First-principles data

DFT-PBE run on cubic BNi in Fm-3m finished: V/N = 8.9 Å³/atom; vs experiment: BNi (Cmcm): volume 8.02 Å³/atom (diffraction)
DFT (r2SCAN) run on cubic MgNiP in P2_13 finished: V/N = 15.2 Å³/atom
DFT (r2SCAN) run on orthorhombic Au5K3Pb in Imma finished: V/N = 26.5 Å³/atom
DFT (r2SCAN) run on cubic AgBr6CeCs2 in Fm-3m finished: V/N = 37.6 Å³/atom
r2SCAN+rVV10 run on monoclinic Ag4Cr5S10 in C2/m finished: V/N = 17.2 Å³/atom
hybrid DFT (HSE06) run on Sr2MnAlO5 in Ima2 finished: V/N = 13.0 Å³/atom
DFT (r2SCAN) run on tetragonal As3Ir4K in P4/mmm finished: V/N = 19.2 Å³/atom
DFT (r2SCAN) run on tetragonal O8PaTh3 in P4/mmm finished: V/N = 14.4 Å³/atom